Simulation summary

We ran HSE06 on SnPtSe4 in C2/m, No. 12 and found that its computed band gap is 1.05 eV.
When unstrained VC0.5 (alloy, orthorhombic, Pbcn) is measured, the band gap is 0 eV (a metal, no gap). When CV2 in P-3m1, No. 164 (+2% isotropic strain within the (11-20) plane) is calculated with v2-sregTM, the computed band gap is 0.00 eV.
We ran HSE12s on W2VSnS8 in Imm2, No. 44 (-1.5% isotropic strain within the (010) plane) and found that its computed band gap is 0.00 eV.
When CrRu3 in Pmmn, No. 59 is calculated with HSE06, the computed band gap is 0.00 eV.
We ran HSE06+D3 on C6Cl2N2S4 in P2_1/c, No. 14 and found that its computed band gap is 1.48 eV.
We ran B3PW91 on InBiSi2O7 in C2, No. 5 and found that its computed band gap is 4.98 eV.
We ran MN12-SX on Ga3AlNP3 in Amm2, No. 38 and found that its computed band gap is 0.37 eV.
We ran AM05+SOC on CsMoTeO6 in P312, No. 149 and found that its computed band gap is 0.00 eV.
We ran MS-PBEl on PtMo2Se2Te4 in P-6m2, No. 187 (+1% isotropic strain within the (0001) plane) and found that its computed band gap is 0.00 eV.
When Sc2CI2 in R-3m (started as C2/m) is calculated with HSEsol, the computed band gap is 0.63 eV.
When HgVS2 in Pmc2_1, No. 26 (spin polarization neglected) is calculated with rVV10, the computed band gap is 0.00 eV.
We ran GGA-PBEsol on Co2NiCu2 in C2/m (+1% uniaxial strain along [010]) and found that its computed band gap is 0.00 eV.
When BePb3S4 in I-42m, No. 121 is calculated with HSE06, the computed band gap is 0.85 eV.
When C14H4Te12 in P-1, No. 2 is calculated with MS-B86bl, the computed band gap is 0.40 eV.
In the lab, GaAs0.5P0.5 (alloy, F-43m) shows a band gap of 2.0 eV (300 K). We ran GW (G0W0 from HSE06) on ordered GaAs0.5P0.5 in Pmc2_1, No. 26 and found that its computed band gap is 2.02 eV.
When Ni3Co in P6_3/mmc, No. 194 (-1.2% isotropic strain within the (0001) plane) is calculated with HISS, the computed band gap is 0.00 eV.
We ran HSE06 on CdZrSi2O7 in C2, No. 5 (under uniaxial strain of -1.5% in the [100] direction) and found that its computed band gap is 5.53 eV.
When ScBi3Ti2O9 in C2/m is calculated with HSE06 (remark: doubtful), the computed band gap is 0.31 eV.
When TiNbC in P3m1, No. 156 (P3m1 site ordering, fraction of unlike pairs = 50%) is calculated with HSE06, the computed band gap is 0.00 eV.
When Ag2MgSiO4 in I-4, No. 82 (lattice parameters set to Ag2CdSiO4 values) is calculated with r²SCAN, the computed band gap is 1.22 eV.
When IrMo4Al5 in P4/mmm, No. 123 is calculated with GGA-PBEsol, the computed band gap is 0.00 eV.
When ZrMo3Se2Te6 in P3m1, No. 156 is calculated with N12, the computed band gap is 0.00 eV.
We ran HSE06 on Mg4IrNiIn2 in P-6m2, No. 187 and found that its computed band gap is 0.00 eV.
We ran r2SCAN+rVV10 on Si2CN4 in Aea2, No. 41 (under uniaxial strain of -0.5% in the [010] direction) and found that its computed band gap is 4.93 eV.